First-principles data

CH3Cl [Cmc21, No. 36], at 1.5 GPa by HSE06+D3 -> volume 10.7 Å³ per atom
Hf4 N1 [Cmce, No. 64], at 7.5 GPa by PBEsol -> volume 17.1 Å³ per atom
Ni1 Si3 Zr1 [Cmmm, No. 65] by PBEsol -> volume 14.8 Å³ per atom
Bi2S3 (bismuth sulfide) [P31c, No. 159], +0.8% equibiaxial strain in (0001) by PET-OMAD-S (machine-learned potential) -> volume 25.3 Å³ per atom; vs observed: unstrained Bi2S3 (Pnma): volume = 25.36 Å³/atom (diffraction)
Al1 Co2 Ti1 [P4/mmm, No. 123] by SevenNet-l3i5 (machine-learned potential) -> volume 12.2 Å³ per atom
As1 Mg1 P1 Sn1 [I212121, No. 24] by HSE06 -> volume 26.2 Å³ per atom
Al2 Ir3 Nb1 [P4/mmm, No. 123] by PET-MAD-S 1.6 (machine-learned potential) -> volume 14.3 Å³ per atom
Pd1 Pt1 Ta6 [Pm-3, No. 200], under uniaxial strain of +1.6% in the [111] direction by BEEF-vdW -> volume 17.7 Å³ per atom
Cu8 Fe1 [I4/mmm, No. 139] by EAM (force field) -> volume 11.9 Å³ per atom
Ba1 Ge1 Li2 S4 [P-421m, No. 113] by PBEsol -> volume 23.6 Å³ per atom
Ga1 Ni1 Pt1 Ti1 [F-43m, No. 216] by LAK -> volume 14.4 Å³ per atom
Ca2Nb2SnGe [Cmcm], -0.5% uniaxial strain along [010] by HSE06 -> volume 23.5 Å³ per atom